Hf₂InC MAX phase, P = 16 GPa by DFT-r2SCAN => resistivity ρ at 300 K 10.7 μΩ·cm; vs expt.: Hf2InC (P63/mmc) at ambient pressure: resistivity 20 μΩ cm (polycrystal, 295 K)